{"compound": "monoclinic BiSe2 (bismuth diselenide)", "space_group": "C2/m", "system": "-0.75% (001) biaxial strain", "method": "GFN1-xTB (tight binding)", "cell volume per atom [A^3/atom]": 23.4}
{"compound": "rock-salt yttrium nitride", "space_group": "Fm-3m", "method": "SOGGA", "cell volume per atom [A^3/atom]": 14.2, "experimental value": "volume 14.50 Å³/atom (diffraction)"}
{"compound": "GeSe", "space_group": "I4/mmm", "method": "rev-vdW-DF2", "cell volume per atom [A^3/atom]": 22.4, "experimental value": "GeSe (Pnma): volume 22.91 Å³/atom (diffraction)"}
{"compound": "monoclinic Cu2SiSe3", "space_group": "P2_1/c", "system": "-1.5% (001) biaxial strain", "method": "PET-MAD-S 1.6 (machine-learned potential)", "cell volume per atom [A^3/atom]": 20.5}
{"compound": "rhombohedral HfZrNbSe6", "space_group": "R3", "method": "rev-vdW-DF2", "cell volume per atom [A^3/atom]": 23.6}
{"compound": "hexagonal Ti3Co2Au3", "space_group": "P-62m", "system": "at 2 GPa", "method": "PET-OMAD-S (machine-learned potential)", "cell volume per atom [A^3/atom]": 14.4}
{"compound": "Ba2MgCd4Al3", "space_group": "P-4m2", "method": "optPBE-vdW", "cell volume per atom [A^3/atom]": 27.3}
{"compound": "orthorhombic K2AgCl", "space_group": "Cmcm", "method": "LDA", "cell volume per atom [A^3/atom]": 30.4}
{"compound": "cubic MgZrIrAl", "space_group": "F-43m", "method": "WC", "cell volume per atom [A^3/atom]": 16.4}
{"compound": "tetragonal ordered In0.75Ga0.25As", "space_group": "I4/mmm", "system": "at 1.5 GPa", "method": "PET-OMat-S (machine-learned potential)", "cell volume per atom [A^3/atom]": 22.2}
{"compound": "AuBe5-type UNi5", "system": "+1.5% (111) biaxial strain", "method": "PBEsol", "cell volume per atom [A^3/atom]": 12.6}
{"compound": "trigonal ordered Na0.5Li0.5ScS2", "space_group": "P3m1", "system": "-1.5% (0001) biaxial strain", "method": "HSE06", "cell volume per atom [A^3/atom]": 18.8}
{"compound": "rhombohedral In2Ga4AlSb7", "space_group": "R3m", "method": "PBEsol", "cell volume per atom [A^3/atom]": 30.4}
{"compound": "C28H24N2O4Se4", "space_group": "P-1", "method": "HSE06+D3", "cell volume per atom [A^3/atom]": 10.8}
{"compound": "orthorhombic Bi5As4S", "space_group": "Immm", "method": "PET-OMat-S (machine-learned potential)", "cell volume per atom [A^3/atom]": 27.2}
{"compound": "Ge13C", "space_group": "I-4m2", "method": "PET-OMat-S (machine-learned potential)", "cell volume per atom [A^3/atom]": 22.0}
{"compound": "tetragonal Pb2SnO4 (lead-tin yellow type I)", "space_group": "I4/mmm", "system": "at 12 GPa", "method": "PBEsol", "cell volume per atom [A^3/atom]": 14.0}
{"compound": "tetragonal URuGa5", "space_group": "P4/mmm", "method": "GAM", "remark": "not the ground state; doubtful", "cell volume per atom [A^3/atom]": 18.7}
{"compound": "LuMn2Sn2", "space_group": "I4/mmm", "method": "PET-OMat-S (machine-learned potential)", "remark": "not the ground state", "cell volume per atom [A^3/atom]": 20.3}
{"compound": "tetragonal BaCuPS4", "space_group": "I-4", "method": "PET-OMAD-S (machine-learned potential)", "cell volume per atom [A^3/atom]": 25.2}
{"compound": "tetragonal YFe2Al2", "space_group": "I4/mmm", "system": "nonmagnetic calculation", "method": "HSE06", "cell volume per atom [A^3/atom]": 15.9}
{"compound": "monoclinic Hf2TiSiO8", "space_group": "P2/m", "system": "at 6 GPa", "method": "PET-MAD-S 1.6 (machine-learned potential)", "cell volume per atom [A^3/atom]": 10.5}
{"compound": "rhombohedral PbSrSTe", "space_group": "R3m", "method": "r2SCAN", "cell volume per atom [A^3/atom]": 31.7}
{"compound": "cubic Cu3N (copper nitride)", "space_group": "Pm-3m", "system": "+1.6% (110) biaxial strain", "method": "r2SCAN", "cell volume per atom [A^3/atom]": 13.8, "experimental value": "unstrained Cu3N (Pm-3m): volume 13.87 Å³/atom (diffraction)"}